Compound  Space group  Case  Theory  Bulk modulus [GPa]  measured
orthorhombic Mo2SiS  No. 44  spin-restricted  DFT (PBE)  199  -
Gd2MgGe2  P4/mbm  -  DFT (PBE)  68  -
triclinic TlSbTe2  No. 2  -  r2SCAN+rVV10  23  -
tetragonal VCoOsZn  No. 129  -  r2SCAN meta-GGA  219  -
cubic Cr3RhN  No. 221  -  r2SCAN meta-GGA  161  -
2H-MoS2  P63/mmc  -  r2SCAN+rVV10  58  bulk modulus 53.4 GPa
rhombohedral La3Co2Sb3O14  No. 166  -  r2SCAN+U  167  -
Cu3Au-type TaIr3  -  -  DFT (PBE)  326  -
orthorhombic Rb4RaU3O12  No. 42  spin-restricted  r2SCAN+rVV10  68  -
tetragonal MoB  No. 141  -  r2SCAN meta-GGA  326  bulk modulus 311 GPa (powder, angle-dispersive X-ray diffraction in a diamond anvil cell)
hexagonal Ni6ZnSn  No. 187  -  r2SCAN meta-GGA  186  -
hexagonal TbMgPd  No. 189  -  DFT (PBE)  71  -